Calculated properties

GGA-PBEsol gives Na2TaBiO6 in R3 (at 8 GPa) (remark: without LO-TO splitting) an ω_max(Γ) of 852 cm^-1.

GGA-PBEsol gives tetragonal BaTiO3 in P4mm (remark: without LO-TO splitting) an ω_max(Γ) of 519 cm^-1. Measurements on it find a highest zone-centre phonon of 519 cm⁻¹ (polycrystal, Raman).

GGA-PBEsol predicts that ordered SrBr0.75Cl1.25 in Pm (under +5.4% shear between [100] and [010]) (remark: without LO-TO splitting) has an ω_max(Γ) of 202 cm^-1.

r²SCAN predicts that Ba4Mg2BiAsSb2 in Pm (remark: without LO-TO splitting) has an ω_max(Γ) of 263 cm^-1.

HSE06+D3(BJ) predicts that CdSbO2F in P21/m (+1% equibiaxial strain in (100), other strain components zero) (remark: without LO-TO splitting) has an ω_max(Γ) of 685 cm^-1.

DFT-LDA gives In2O3 in P63/mmc (remark: without LO-TO splitting) an ω_max(Γ) of 621 cm^-1. Experimentally, In2O3 (Ia-3) has a highest zone-centre phonon of 636 cm⁻¹ (at 10 K, by Raman spectroscopy, on a single crystal).

r²SCAN gives Cs3SO4H in P-43m (remark: without LO-TO splitting) an ω_max(Γ) of 1076 cm^-1.

SevenNet-l3i5 (machine-learned potential) predicts that CdTl4P4S in R3m (at 0.5 GPa) (remark: without LO-TO splitting) has an ω_max(Γ) of 308 cm^-1.

r²SCAN gives Cu2FeSiS4 in I-42m (remark: not the ground state; without LO-TO splitting) an ω_max(Γ) of 492 cm^-1.

r²SCAN predicts that ordered Cd0.6Hg0.4Se in R3m (-1% (10-10) biaxial strain) (remark: without LO-TO splitting) has an ω_max(Γ) of 194 cm^-1.

HSE predicts that tetragonal LiYO2 in I41/amd (remark: without LO-TO splitting) has an ω_max(Γ) of 518 cm^-1.

HSE06+D3 gives RbTaSI4 in C2 (remark: without LO-TO splitting) an ω_max(Γ) of 472 cm^-1.

PET-OMat-S (machine-learned potential) gives SnZn3Se4 in R3m (remark: without LO-TO splitting) an ω_max(Γ) of 208 cm^-1.

r²SCAN predicts that CsHF in C2/m (-0.75% [100] uniaxial strain) (remark: without LO-TO splitting) has an ω_max(Γ) of 4235 cm^-1.

HSE predicts that KHI2 in I4/mcm (+3% biaxial strain in the (001) plane, other dimensions held) (remark: without LO-TO splitting) has an ω_max(Γ) of 666 cm^-1.

SevenNet-l3i5 (machine-learned potential) predicts that B2 PdIn (uniaxially strained by +1.6% along [110], zero transverse strain) (remark: without LO-TO splitting) has an ω_max(Γ) of 125 cm^-1.

GGA-PBEsol predicts that Y2ZrO3 in I4/mmm (with the lattice vectors of Y2ZrN3) (remark: without LO-TO splitting) has an ω_max(Γ) of 454 cm^-1.

GGA-PBEsol gives BaAl2PtAu in I4mm (remark: without LO-TO splitting) an ω_max(Γ) of 283 cm^-1.

r²SCAN gives MnCo2Al4 in R-3m (remark: not the ground state; without LO-TO splitting) an ω_max(Γ) of 390 cm^-1.

GGA-PBEsol predicts that ordered Sr2SeBr0.5Cl1.5 in Cm (remark: without LO-TO splitting) has an ω_max(Γ) of 193 cm^-1.

r²SCAN predicts that K2CuCl in Cmcm (remark: without LO-TO splitting) has an ω_max(Γ) of 238 cm^-1.

rVV10 predicts that NiSe6Br2 in P-1 (with the lattice vectors of PdSe6Br2) (remark: without LO-TO splitting) has an ω_max(Γ) of 287 cm^-1.

BEEF-vdW predicts that ordered LaTe0.5S0.5 in P63/mmc (remark: without LO-TO splitting) has an ω_max(Γ) of 257 cm^-1.

MACE-MPA-0 (machine-learned potential) predicts that SnGe2O6 in Ima2 (with the lattice vectors of SnSi2O6) (remark: without LO-TO splitting) has an ω_max(Γ) of 939 cm^-1.

PET-OMat-S (machine-learned potential) gives CaAgAl6 in P4/mmm (remark: without LO-TO splitting) an ω_max(Γ) of 382 cm^-1.

BEEF-vdW gives WMo2Cr in F-43m (remark: without LO-TO splitting) an ω_max(Γ) of 254 cm^-1.

PET-OMAD-S+D3(BJ) (machine-learned potential) gives ordered Mg0.5Cd0.25Zn0.25S in I-42m (remark: without LO-TO splitting) an ω_max(Γ) of 365 cm^-1.

r²SCAN predicts that Cs2HfF6 in P-3m1 (remark: without LO-TO splitting) has an ω_max(Γ) of 581 cm^-1.

GGA-PBEsol gives KIBr2 in P63/mmc (remark: without LO-TO splitting) an ω_max(Γ) of 208 cm^-1.

GGA-PBEsol predicts that YScAl2N4 in P4mm (remark: without LO-TO splitting) has an ω_max(Γ) of 801 cm^-1.

GGA-PBEsol predicts that enargite-type Cu3PS4 (+1.6% (001) biaxial strain) (remark: without LO-TO splitting) has an ω_max(Γ) of 478 cm^-1. Measurements on unstrained Cu3PS4 (Pmn21) find a highest zone-centre phonon of 539 cm⁻¹ (298 K, A' mode, IR and Raman).

MACE-MPA-0 (machine-learned potential) predicts that TiSiC2 in P-4m2 (+1% [001] uniaxial strain) (remark: without LO-TO splitting) has an ω_max(Γ) of 641 cm^-1.